compound	symmetry	case	method	remark	result	experimental value
hexagonal close-packed nickel	-	-	DFT-r2SCAN	without LO-TO splitting	highest zone-center phonon 292 cm⁻¹	-
CdZnSe2	P3m1	-	B3PW91	-	calculated band gap 1.91 eV	CdZnSe2 (alloy, F-43m): band gap = 2.1 eV (experimental value quoted from Adachi's 2009 compilation)
AgAl	Pmmn	+2.4% biaxial strain in the (010) plane, other dimensions held	DFT-PBEsol	doubtful: it includes the strain energy of another functional's geometry	energy relative to the unstrained cell 32.66 meV/atom	-
YLaN2	P4/mmm, no. 123	-	LAK	-	formation energy -1.63 eV per atom	-
VTaC2	R-3m	-	MACE-MPA-0 (machine-learned potential)	-	volume 10.1 Å³ per atom	-
Co3Ag	Imm2, no. 44	strained +3% in shear between [001] and [010]	DFT-PBEsol	-	mean distance to the nearest neighbour 2.424 Å; shortest distance from Ag to its first shell of neighbours 2.566 Å; longest distance from Ag to its first shell of neighbours 2.765 Å	-
GaAl2N3	Cm, no. 8	(010) biaxial strain, ε = +1.5%	DFT-PBEsol	-	hole mass (harmonic mean over directions) 0.696 m_e; energy relative to the unstrained cell 5.869 meV/atom; mean in-plane stress, positive in tension 5.907 GPa	-
breithauptite (nickel antimonide)	P63/mmc, no. 194	under uniaxial strain of +2% in the [0001] direction	DFT (LDA)	-	volume 16.4 Å³ per atom	unstrained NiSb (P63/mmc): volume = 17.22 Å³/atom (diffraction)
Ag3Al5	P4/mmm, no. 123	(001) biaxial strain, ε = +3%	EAM (force field)	-	energy relative to the unstrained cell 7.577 meV/atom; mean in-plane stress, positive in tension 2.118 GPa	-
W4Se7S	-	sheet	DFT-PBEsol	-	formation energy -0.62 eV per atom	-
MnRuCo2Ni4	Pmm2, no. 25	-	AM05	-	density of states within about 0.2 eV of the Fermi level 1.405 states/eV per atom; spin polarisation near the Fermi level 6.25 %; largest spin moment on one atom 2.818 μB	-
GaVTe4	P2/m	-1.5% uniaxial strain along [001]	DFT-r2SCAN	-	magnetic moment 0.00 μB per atom	-